ScVSi2 in Pmc2_1, orthorhombic, +3% strain applied along the [001] axis by GGA-PBE → density of states within about 0.2 eV of the Fermi level 0.427 states/eV per atom, energy relative to the unstrained cell 5.337 meV/atom, uniaxial stress, positive in tension 3.765 GPa
NiO in Fm-3m, cubic by PET-MAD-S 1.6 (machine-learned potential) → longitudinal speed of sound in a polycrystal 6.382 km/s, transverse speed of sound in a polycrystal 2.619 km/s, elastic Debye temperature 429.2 K [expt.: longitudinal speed of sound 6.6 km/s (293 K), transverse speed of sound 3.68 km/s (293 K), Debye temperature 579 K (298 K, from elastic constants, sound velocities)]
CdZnSnO4 in Imma, orthorhombic, (010)-plane biaxial strain: -0.8% by GGA-PBEsol → longest distance from O to its first shell of neighbours 2.307 Å, strain normal to the (010) plane 0.673 %
Zn6S5Se in P3m1, trigonal, under biaxial strain of -3% in the (0001) plane, other dimensions fixed by SevenNet-l3i5 (machine-learned potential) → energy relative to the unstrained cell 20.14 meV/atom, mean in-plane stress, positive in tension -5.512 GPa
Ta5C2N3 in R-3m by PET-OMat-S (machine-learned potential) → volume 11.0 Å³ per atom
CsCl-type CoSi in Pm-3m, cubic by GGA-PBE → formation energy -0.37 eV per atom [expt.: CoSi (P213): formation enthalpy -100 kJ/mol (298 K)]
Ruddlesden–Popper La2Ag2Ti3O10, P = 5 GPa by PET-OMat-S (machine-learned potential) → volume 12.4 Å³ per atom [expt.: La2Ag2Ti3O10 (I4/mmm) at ambient pressure: volume 12.43 Å³/atom (diffraction)]
MnPd2Ni in Pmm2, orthorhombic by DFT-LDA → density of states within about 0.2 eV of the Fermi level 1.351 states/eV per atom, mean Fermi velocity 2.184 10⁵ m/s, spin polarisation near the Fermi level 25.53 %, largest spin moment on one atom 3.247 μB
RuNiAl2 in P4/mmm, tetragonal, (001)-plane biaxial strain: +0.8% by LAK → volume 13.1 Å³ per atom
Al2CO in F-43m, cubic by PBE+D4 (remark: doubtful: it includes the strain energy of another functional's geometry) → energy relative to the R3m order 8.515 meV/atom
Ga2AlPAs2 in Cm, monoclinic by GGA-PBE (remark: doubtful: it includes the strain energy of another functional's geometry) → formation energy -0.40 eV per atom
YLuSi2O7 in C2, +0.8% biaxial strain in the (001) plane by GGA-PBE → energy relative to the unstrained cell 0.957 meV/atom, mean in-plane stress, positive in tension 1.624 GPa
Mg3F2Br4 in I4/mmm, tetragonal, (001)-plane biaxial strain: +1.2% by GLLB-SC → mean electron effective mass 0.44 electron masses
t-Te, (0001)-plane biaxial strain: +1.5% by PBE+D3(BJ) → lowest optical phonon at the zone centre (negative if imaginary) 83.40 cm⁻¹
KAgBr2 in P-3m1, trigonal by HSE03 → calculated smallest direct gap 3.437 eV
W2MoO9 in Cmmm, orthorhombic, shear strain of +3.38% between the [001] and [100] directions by GGA-PBEsol → mean distance to the nearest neighbour 1.898 Å, shortest distance from O to its first shell of neighbours 1.895 Å, longest distance from O to its first shell of neighbours 1.904 Å
Ba4GaTaO8 in C2/m, monoclinic by r²SCAN (remark: doubtful: it includes the strain energy of another functional's geometry) → formation energy -2.97 eV per atom
LaYO3 in P3m1, trigonal by GGA-PBE → mean electron effective mass 1.02 electron masses
Nb2Se3 in P2_1/m, monoclinic, (001)-plane biaxial strain: -1% by SevenNet-0 (machine-learned potential) → volume 20.7 Å³ per atom [expt.: unstrained Nb2Se3 (P21/m): volume 20.02 Å³/atom (diffraction)]
Sr2SnMnO6 in P-3m1, trigonal by PBE0 (remark: not the ground state) → calculated band gap 4.73 eV
ScInYGaN4 in P2/m, +0.8% uniaxial strain along [100] by GLLB-SC → calculated band gap 0.79 eV
Cu10Hg2Sb4S13 in I-42m, tetragonal, (001)-plane biaxial strain: -2% by GGA-PBEsol → lattice constant a 10.08 Å, lattice constant c 10.95 Å, density 5.796 g/cm³, mean distance to the nearest neighbour 2.287 Å, shortest distance from Cu to its first shell of neighbours 2.213 Å, longest distance from Cu to its first shell of neighbours 2.279 Å
BaPb2As2O8 in P1, triclinic, under biaxial strain of +2% in the (010) plane, other dimensions fixed by GGA-PBE → hole mass (harmonic mean over directions) 1.876 m_e, energy relative to the unstrained cell 4.491 meV/atom, mean in-plane stress, positive in tension 2.047 GPa
ordered Sn0.1Si0.4Ge0.5 in Imm2, orthorhombic, (001)-plane biaxial strain: +2% by HSE06@PBE → calculated band gap 0.70 eV